Simulation summary

compound, space group, case, theory, remark, EA [eV], measured
In2BrI, Amm2, "(010) surface, 11.6 Å film", DFT (PBEsol), -, 3.71, -
SnSiC2, P63mc, "(11-20) surface, 6.7 Å film", DFT (PBE), -, 4.42, -
Al5GaN6, P31m, "(10-10) surface, 4.7 Å thick film", HSE06@PBE, -, 3.12, -
cubic ZnSe, -, "(1 1 0) surface, 6.0 Å thick film", revPBE+D3(BJ), -, 3.49, "electron affinity = 4.12 eV ((110) face, photoemission ionisation energy minus band gap)"
In2AlAs3, P3m1, "(11-20) surface, 6.4 Å thick film", hybrid DFT (HSE06), -, 4.41, -
Y2GeI2, R-3m, "2D form, 2 layers thick", PBE+D3(BJ), -, 4.37, -
GaN, -, "slab model of the (110) surface, thickness of about 8 Å, with substitution of the outermost Ga by B", DFT (PBE), -, 5.03, -
Ga3SbAs2, P3m1, "(11-20) surface, 8.4 Å thick film", hybrid DFT (HSE06), -, 3.72, -
MnBi2S4, R-3m, "2D form, 1-layer-thick film", rev-vdW-DF2, -, 4.86, -
Hf3TiS8, P2/m, "2D form, 2 layers thick", r2SCAN+D3(BJ), -, 5.50, -
MgSn3O4, Pmm2, "sheet, 1 layer", DFT (LDA), doubtful, 2.72, -
GaAl3As3Bi, R3m, "(11-20) surface, 8.3 Å thick film", hybrid DFT (HSE06), -, 3.80, -
diamond-cubic Ge, Fd-3m, "(1 1 1) surface, H-terminated 16.4 Å slab", DFT (PBE), -, 3.86, -
ZnSiN2, R3m, "(11-20) surface, 7.7 Å thick film", DFT (PBE), -, 4.33, -
BiSbSe3, -, "neutral Sb on the Se site (Sb(Se)) (next to 3 Sb) in a sheet, with +1.5% equibiaxial in-plane strain applied to a 35-atom cell", hybrid DFT (HSE06), doubtful, 5.81, -
Sc2GaN3, P-3m1, "(10-10) surface, 10.8 Å film", DFT (PBEsol), -, 3.27, -